At the LDA level, O2Rb2Zn (I4/mmm, no. 139) (remark: doubtful: it includes the strain energy of another functional's geometry) shows a heat of formation of -1.4 eV/atom.
According to LDA, AuInLiSc (F-43m, no. 216) has an atomic volume of 17 Å3/atom.
According to PBEsol, BaCu2P2 (I4/mmm, no. 139) has a bulk modulus of 75 GPa.
At the LDA level, 2H-tungsten diselenide (strained +3% in shear between [11-20] and [0001]) (remark: without LO-TO splitting) shows a highest phonon wavenumber at q = 0 (without LO–TO splitting) of 310 cm-1. In experiments on unstrained WSe2 (P63/mmc), the highest zone-centre phonon is 310 cm⁻¹ (resonant Raman scattering).
At the r²SCAN+SOC level, Ir3Y2Zr (P-3m1, no. 164) shows a density of states within about 0.2 eV of the Fermi energy of 0.619 states/eV per atom.
According to r²SCAN, Hf2NbSb (P4/mmm, no. 123) has an ab-plane electron-phonon resistivity at 300 K of 29.23 uOhm cm, a c-axis ρe-ph at 300 K of 18.51 uOhm cm, an e-ph coupling constant of 0.359 and an electron mean free path at 300 K of 6.277 nm.
At the HISS level, AlB2-type CrB2 (P6/mmm) (+0.75% shear strain between [1-100] and [11-20]) shows a magnetic moment of 0.8 Bohr magnetons per atom.
According to r²SCAN0, aluminum nitride (R3m, no. 160) (2.5 GPa) has a calculated VBM–CBM gap of 6.3 eV. In experiments on AlN (wurtzite, P63mc) at ambient pressure, the band gap is 6.02 eV (298 K).
According to r²SCAN, ordered CaS0.5Te0.5 (P4/mmm, no. 123) has a lowest optical-branch frequency at the BZ center (negative for an imaginary mode) of 68.74 cm-1.
According to rev-vdW-DF2, Co4ScZn (F-43m, no. 216) (under uniaxial strain of +4.5% in the [111] direction) has a density of states within about 0.2 eV of the Fermi energy of 1.271 states/eV per atom, a spin polarisation of the electronic states near the Fermi level of -64.00 %, a largest on-site spin moment of 1.257 μ_B, a strain-induced change in total energy of 11.75 meV/atom and a uniaxial stress (tension positive) of 6.691 GPa.
At the PBEsol level, MgVGe (P4/nmm) (remark: without LO-TO splitting) shows a highest phonon wavenumber at q = 0 (without LO–TO splitting) of 298 cm-1.
At the SG4 level, MoNb6Pt (Pm-3, no. 200) shows an atomic volume of 17 Å3/atom.
At the r²SCAN level, HfTi2SiC4 (P3m1) shows an atomic volume of 13 Å3/atom.
At the r²SCAN level, N4Ti2WZr (Pmm2, no. 25) shows a calculated VBM–CBM gap of 0.0 eV.
At the MACE-MPA-0 (machine-learned potential) level, CuTi4 (I4/m, no. 87) shows an atomic volume of 16 Å3/atom.
At the PBEsol level, Ag2InMg (Fm-3m, no. 225) shows an intrinsic resistivity at 300 K of 6 uOhm cm.
According to vdW-DF3-opt1, KNa2OPS3 (Cm, no. 8) (under biaxial strain of +4.5% in the (001) plane, other dimensions fixed) has a calculated VBM–CBM gap of 2.7 eV.
According to OFR2, CuNi (Pm-3m, no. 221) has a magnetic moment of 0.1 Bohr magnetons per atom.
According to GW (G0W0 from r²SCAN), AsNaZn (P63mc, no. 186) (remark: doubtful: the step to a band edge, which was taken from another method's bands, may not hold here) has a calculated VBM–CBM gap of 0.9 eV.
According to SevenNet-0 (machine-learned potential), As2Ba3Br3PSr3 (Cm, no. 8) ((010)-plane biaxial strain: +1.2%) has an atomic volume of 36 Å3/atom.
At the G0W0+BSE level, CdF6Sn (P312, no. 149) (in the MgSnF6 lattice) shows a binding energy of the first direct exciton of 1.102 eV and a BSE refractive index at 589 nm of 1.570.
At the r²SCAN+SOC level, Al3Pt2Sc (P6/mmm, no. 191) shows a heat of formation of -1.0 eV/atom.
According to DD-RSH-CAM, α-bismuth oxide (P21/c, no. 14) has a calculated VBM–CBM gap of 3.8 eV. As measured, Bi2O3 (P21/c) has a band gap of 2.85 eV (α, monoclinic).
At the PET-MAD-S 1.6 (machine-learned potential) level, BiLu2O6Sb (R3, no. 146) ((0001)-plane biaxial strain: -0.5%) shows an atomic volume of 16 Å3/atom.
At the LDA level, Hf4RhAu (P4/mmm) shows an atomic volume of 18 Å3/atom.
At the LDA+U+SOC level, La2Ni2Ga (Immm) (on the lattice of Y2Ni2Ga) shows a density of states within about 0.2 eV of the Fermi energy of 0.720 states/eV per atom.
According to AM05, AlAu2BaGa (I-4m2, no. 119) has a density of states within about 0.2 eV of the Fermi energy of 0.573 states/eV per atom.
According to r²SCAN, Bi2InS3Sc6 (C2/m, no. 12) has an atomic volume of 21 Å3/atom.
According to GAM, chromium disilicide (Fddd, no. 70) ((001)-plane biaxial strain: +1%) has a calculated direct gap Eg,dir of 0.585 eV. In the lab, unstrained CrSi2 (P6222) shows a smallest direct gap of 0.67 eV (optical absorption).
At the PBEsol level, CaCu3Si (I4mm, no. 107) (remark: without LO-TO splitting) shows a highest phonon wavenumber at q = 0 (without LO–TO splitting) of 341 cm-1.
According to PBEsol, Br6Ca2InNa (R3, no. 146) has an elastic stiffness coefficient c33 of 26.74 GPa, an elastic stiffness coefficient c44 of 9.78 GPa, a Voigt-Reuss-Hill Poisson ratio ν_VRH of 0.355, a polycrystalline longitudinal elastic wave velocity vl of 2.993 km s⁻¹, an isotropic aggregate VS of 1.419 km s⁻¹ and a Debye temperature derived from elastic moduli of 149.2 K.
At the BLYP level, BaAuInGe2 (I-4m2) (on the lattice of BaAuAgGe2) shows a density of states within about 0.2 eV of the Fermi energy of 0.233 states/eV per atom.